How well do first-principles methods describe C4H11N9O8 (P-1)?

Volume. Calculations give 9.18 Å³/atom with r²SCAN+rVV10. Measurements give 9.83 Å³/atom (173 K, diffraction).